Computed values

1. tetragonal EuHBr [P4/nmm, No. 129]: r2SCAN highest magnetic moment on any atom 6.73 μ_B, J<sub>s</sub> 1.31 T, energy change from FM to the most stable non-FM ordering 2 meV per magnetic atom
2. hexagonal Ni<sub>4</sub>LaB [P6/mmm, No. 191], H in an interstitial position (H<sub>i</sub>): r2SCAN H binding energy (one added atom) 0.33 eV, ΔV<sub>rel</sub>(H_i) 2.7 Å^3, change in total magnetization of the cell upon insertion of one H atom 0.00 μ_B
3. monoclinic CsAs<sub>4</sub>O<sub>6</sub>F [C2/m, No. 12]: HSE06+D3 magnetic moment 0.00 μB per atom
4. orthorhombic WP: r2SCAN mean specific surface energy of the Wulff polyhedron 1.64 J m⁻², largest {hkl} Wulff area fraction 50 %, degree of flatness of the equilibrium particle shape 1.09, crystal elongation from the Wulff construction 1.01, sphericity of the equilibrium crystal shape 0.89, formation energy at a particle size of 5 nm -0.193 eV atom⁻¹
5. orthorhombic AlScGe [Cmcm, No. 63]: r2SCAN calculated VBM–CBM gap 0.00 eV
6. tetragonal PtThGe<sub>2</sub>Si(1 0 1) surface [I4mm, No. 107]: r2SCAN+rVV10 surface energy per unit area 1.30 J m⁻²
7. cubic ZrOS [P2<sub>1</sub>3, No. 198]: r2SCAN formation energy -2.80 eV atom⁻¹
8. BaCu2S2 [Pnma]: r2SCAN volume 19.3 Å^3/atom [measured: volume 19.67 Å³/atom (diffraction)]